Computed values

r²SCAN gives Ta2VCr3 (P63/mmc) an atomic volume of 14 Å3/atom.

revTPSS predicts that Cr<sub>4</sub>Mn<sub>3</sub>AlB<sub>16</sub> (P3m1) has an atomic volume of 8 Å3/atom.

r2SCAN+rVV10 gives Sc<sub>3</sub>Bi (Pm-3m) an atomic volume of 24 Å3/atom.

r²SCAN predicts that Hf<sub>10</sub>NiSnSb<sub>4</sub> (I422) has an atomic volume of 21 Å3/atom.

r²SCAN gives TaOs<sub>4</sub>Al<sub>3</sub> (P4/mmm) an atomic volume of 14 Å3/atom.

r²SCAN gives B2 ScAl an atomic volume of 19 Å3/atom.

r²SCAN predicts that Ca<sub>4</sub>Au<sub>2</sub>O<sub>9</sub> (P-3c1) has an atomic volume of 14 Å3/atom.

r²SCAN predicts that Zr<sub>3</sub>P (I-4) has an atomic volume of 20 Å3/atom.

r²SCAN gives Hf2ReZn (Fm-3m) an atomic volume of 18 Å3/atom.

r²SCAN predicts that TiV<sub>8</sub>Zn<sub>3</sub>Ga<sub>2</sub>C<sub>4</sub> (P-6m2) has an atomic volume of 12 Å3/atom.

r²SCAN predicts that Ta<sub>3</sub>NiB<sub>5</sub> (P-62m) has an atomic volume of 10 Å3/atom.

r²SCAN predicts that V<sub>2</sub>Be (I4/mcm) has an atomic volume of 12 Å3/atom.

r²SCAN gives Ti2NbC3 (Pnma) an atomic volume of 11 Å3/atom.

r²SCAN predicts that TiTa<sub>2</sub>GeC<sub>2</sub> (P6<sub>3</sub>/mmc) has an atomic volume of 13 Å3/atom.

r²SCAN predicts that Ni<sub>2</sub>SiO<sub>4</sub> (nickel orthosilicate) (Fd-3m) has an atomic volume of 9 Å3/atom. When it is measured, the volume is 9.30 Å³/atom (296 K, diffraction).

r²SCAN gives ordered Mg<sub>0.5</sub>Zn<sub>0.5</sub>InNS (Pca2<sub>1</sub>) an atomic volume of 18 Å3/atom.